Simulation summary

We ran r²SCAN+D3(BJ) on Ba4Hf3O10 (I4/mmm) (remark: without LO-TO splitting) and found that its top zone-centre optical mode is 718 cm-1.
We ran PET-OMat-S (machine-learned potential) on AgInC4N4 (P-43m) and found that its cell volume per atom is 26.4 Å³ per atom.
When elpasolite Cs2KCuF6 (-2.4% equibiaxial strain in (111), other strain components zero) is calculated with HSE06, the magnetic moment per atom is 0.20 μB per atom.
We ran HSE06 on Mg2Cu3As (R-3m) and found that its cell volume per atom is 15.2 Å³ per atom.
We ran OFR2 on α-ThSi2-type SrSi2 and found that its ΔH_f is -0.41 eV atom⁻¹. Experimentally, SrSi2 (I41/amd) has a formation enthalpy of -120.9 kJ/mol (298 K, Knudsen effusion mass spectrometry and weight loss).
We ran r²SCAN on Si5C3 (R3m) and found that its lattice constant a is 3.167 Å, its cell parameter along the c axis is 34.26 Å, its ρ is 2.954 g/cm^3, its mean NN distance is 1.887 Å, its shortest C–neighbor distance in the first coordination shell is 1.635 Å and its longest C–X distance (X = first-shell neighbor) is 1.927 Å.
We ran PBEsol on cubic double perovskite Ba2BiTaO6 and found that its ρ is 8.015 g/cm^3, its mean NN distance is 2.226 Å, its lattice constant a is 8.574 Å and its average of the 6 shortest interatomic distances from the Bi site is 2.303 Å.
We ran BEEF-vdW on K4Na2AsP (P-6m2) and found that its cell volume per atom is 33.2 Å³ per atom.